## monoclinic InGa₂N₃ (No. 9)
r2SCAN+rVV10 results
calculated energy gap: 1.16 eV

## monoclinic Sr₃Cu₄O₈ (No. 14)
r2SCAN+U results
shear modulus: 36 GPa
Young modulus: 96 GPa

## orthorhombic Sc₂Pt₃Si₂ (No. 55)
anisotropic Eliashberg theory in r2SCAN results
anisotropic Eliashberg Tc (r2SCAN): 0.0 K

## tetragonal LaAg₄Cd₇ (No. 88)
r2SCAN results
frequency of the lowest-lying optical mode: 28 cm⁻¹
highest Γ-point phonon frequency without LO–TO splitting: 164 cm⁻¹
frequency of La vibrating in phase with its periodic images: 69 cm⁻¹

## hexagonal BaAgP (No. 194), (10-11) surface
r2SCAN+rVV10 results
surface energy σ: 0.88 J/m^2

## monoclinic VClF₂ (No. 12)
r2SCAN+U+rVV10 results
bulk modulus B0: 38 GPa

## hexagonal La₄InO₃ (No. 194), (10-13) surface
r2SCAN results
surface energy σ: 0.81 J/m^2

## orthorhombic Sn₃SbO₈ (No. 71)
r2SCAN results
polarised reflectance contrast ΔR at 633 nm: 15 points
⟨ε2^inter⟩ (λ = 800–2500 nm): 0.5
mean absorption cross section per unit volume of a small sphere in water at wavelengths from 700 to 1350 nm: 18.7 μm² per μm³
mean absorption cross section per unit volume of a small sphere in water at wavelengths from 400 to 700 nm: 6.9 μm² per μm³

## ZnWN2 (P63/mmc)
AMSET without the carriers' screening of phonons (r2SCAN's bands fitted to HSE06's, with spin-orbit coupling) results
polar optical phonon (POP) fraction of intrinsic hole scattering at 600 K: 99 %
p-type power factor anisotropy at 600 K (AMSET, best-axis peak over worst-axis value at the same doping): 1.2
p-type PF_max (AMSET, best axis, 600 K): 8.5 μW/(cm K²)
σ (p = 10¹⁹ cm⁻³, 600 K, AMSET): 30 S/cm
AMSET-calculated mobility at 600 K for a hole concentration of 10¹⁹ cm⁻³: 19 cm²/Vs

## orthorhombic ZnAl₂SiN₄ (No. 26), (010) surface
r2SCAN results
remark: may be polar
surface energy σ: 2.68 J/m^2

## NaCl-type scandium monoselenide
PBEsol results
phonon-limited electrical resistivity at 300 K in the lowest-resistivity direction: 40.73 μΩ·cm
resistivity anisotropy ρ_max/ρ_min: 1.00
ρph(77 K) from Ziman's resistivity formula: 7.93 μΩ·cm
temperature coefficient of the phonon-limited resistivity at 300 K: 0.349 % per K
electron mean free time in the Drude model at 300 K: 3.2 fs
Drude plasma frequency ωp from PBEsol: 6.11 eV

## delafossite CuScO2 (R-3m)
r2SCAN+rVV10 results
volume: 12.6 Å³/atom
expt.: volume 12.75 Å³/atom (diffraction)